Calculated properties

rev-vdW-DF2 gives MoSnTe4 in P3m1 a density of states within about 0.2 eV of the Fermi energy of 0.697 states/eV per atom.

LDA gives Bi2CuSn in Pm a density of states within about 0.2 eV of the Fermi energy of 0.521 states/eV per atom.

r²SCAN gives GeSc2Se2Te2 in R3m (+2% biaxial strain in the (0001) plane) a density of states within about 0.2 eV of the Fermi energy of 0.217 states/eV per atom.

GGA-PBEsol predicts that a sheet of ZrSnTe4 (+3.2% biaxial strain in its plane) (remark: doubtful) has a density of states within about 0.2 eV of the Fermi energy of 0.356 states/eV per atom.

GGA-PBE gives manganese(II) telluride (MnTe) in P6_3/mmc (-1.2% biaxial strain in the (0001) plane) a density of states within about 0.2 eV of the Fermi energy of 1.160 states/eV per atom, a mean magnitude of the group velocity on the Fermi surface of 2.372 10⁵ m/s, a spin polarization near EF of -42.59 % and a largest on-site spin moment of 1.924 μB. As measured, unstrained MnTe (NiAs type, P63/mmc) has an ordered moment of 5 μB (for Mn).

RPBE gives WMo3Ir2Pt2 in Pmm2 (+3.6% uniaxial strain along [010]) a density of states within about 0.2 eV of the Fermi energy of 0.584 states/eV per atom.

GGA-PBEsol predicts that Nb2W2Mo in Cm (-1.5% biaxial strain in the (001) plane) has a density of states within about 0.2 eV of the Fermi energy of 0.506 states/eV per atom, a strain energy of 8.207 meV/atom and an avg. in-plane stress (+ = tension) of -5.119 GPa.

revPBE+D3(BJ) predicts that Cd3PAs in P3m1 (at 2 GPa) has a density of states within about 0.2 eV of the Fermi energy of 0.181 states/eV per atom.

r²SCAN gives VNbO4 in Cmmm (at 8 GPa) a density of states within about 0.2 eV of the Fermi energy of 0.402 states/eV per atom, a spin polarization near EF of 80.57 % and a largest on-site spin moment of 1.566 μB.

LDA gives InGa3Te4 in P3m1 (remark: doubtful) a density of states within about 0.2 eV of the Fermi energy of 0.025 states/eV per atom.

LDA predicts that IrCu2 in I4/mmm (-1.5% biaxial strain in the (110) plane, other dimensions held) has a density of states within about 0.2 eV of the Fermi energy of 0.845 states/eV per atom, a mean magnitude of the group velocity on the Fermi surface of 3.960 10⁵ m/s, a strain energy of 9.501 meV/atom and an avg. in-plane stress (+ = tension) of -9.203 GPa.

GGA-PBEsol predicts that GdPtHgZn in F-43m has a density of states within about 0.2 eV of the Fermi energy of 0.570 states/eV per atom, a mean magnitude of the group velocity on the Fermi surface of 6.896 10⁵ m/s, a spin polarization near EF of -1.99 % and a largest on-site spin moment of 6.975 μB.

r²SCAN+D3(BJ)+SOC predicts that IrRhPt6 in P-6m2 (-3.6% biaxial strain in the (0001) plane, other dimensions held) has a density of states within about 0.2 eV of the Fermi energy of 1.297 states/eV per atom.

r²SCAN+rVV10 gives IrCu2Al6 in P2/m a density of states within about 0.2 eV of the Fermi energy of 0.312 states/eV per atom.

GGA-PBE predicts that CrW2CN2 in Amm2 (+0.5% uniaxial strain along [100]) has a density of states within about 0.2 eV of the Fermi energy of 0.507 states/eV per atom, a strain energy of 0.655 meV/atom and a uniaxial normal stress (compression negative) of 4.168 GPa.

GGA-PBEsol predicts that MnFePd3Co3 in Amm2 has a density of states within about 0.2 eV of the Fermi energy of 0.973 states/eV per atom, a spin polarization near EF of -58.72 % and a largest on-site spin moment of 3.349 μB.

GGA-PBEsol gives B2 cobalt aluminide (-2% biaxial strain in the (001) plane) a density of states within about 0.2 eV of the Fermi energy of 0.424 states/eV per atom, a mean magnitude of the group velocity on the Fermi surface of 2.960 10⁵ m/s, a strain energy of 9.064 meV/atom and an avg. in-plane stress (+ = tension) of -6.019 GPa.

LDA gives ferrous oxide (FeO) in Fm-3m a density of states within about 0.2 eV of the Fermi energy of 0.575 states/eV per atom, a mean magnitude of the group velocity on the Fermi surface of 3.381 10⁵ m/s, a spin polarization near EF of -97.76 % and a largest on-site spin moment of 3.676 μB. Experimentally, it has an ordered moment of 4.03 μB (for Fe, for the composition Fe₀.₉₉O, at 8 K, by neutron diffraction, on a powder).

LDA predicts that TaP in P-6m2 has a density of states within about 0.2 eV of the Fermi energy of 0.156 states/eV per atom and a mean magnitude of the group velocity on the Fermi surface of 3.690 10⁵ m/s.

r²SCAN predicts that L11 NiCu (-1.2% biaxial strain in the (0001) plane) (remark: doubtful) has a density of states within about 0.2 eV of the Fermi energy of 0.733 states/eV per atom, a spin polarization near EF of -42.77 % and a largest on-site spin moment of 0.308 μB.

GGA-PBE predicts that CsTiICl2 in P4/mmm has a density of states within about 0.2 eV of the Fermi energy of 0.720 states/eV per atom, a spin polarization near EF of 100 % and a largest on-site spin moment of 1.471 μB.

r²SCAN predicts that lanthanum cobalt oxide (LaCoO3) in Imma (-1.5% biaxial strain in the (010) plane) has a density of states within about 0.2 eV of the Fermi energy of 0.226 states/eV per atom, a spin polarization near EF of -22.47 % and a largest on-site spin moment of 1.435 μB.

LDA predicts that MnSnBi in Fmmm (-2.25% biaxial strain in the (010) plane) has a density of states within about 0.2 eV of the Fermi energy of 0.583 states/eV per atom, a spin polarization near EF of -7.77 %, a largest on-site spin moment of 3.212 μB, a strain energy of 8.752 meV/atom and an avg. in-plane stress (+ = tension) of -3.025 GPa.

GGA-PBE predicts that Au3Ag2Sn in C2/m (on the lattice of Au3In2Sn) (remark: doubtful: it relaxed to a cell whose proportions differ from the given one's by over 8%) has a density of states within about 0.2 eV of the Fermi energy of 0.313 states/eV per atom.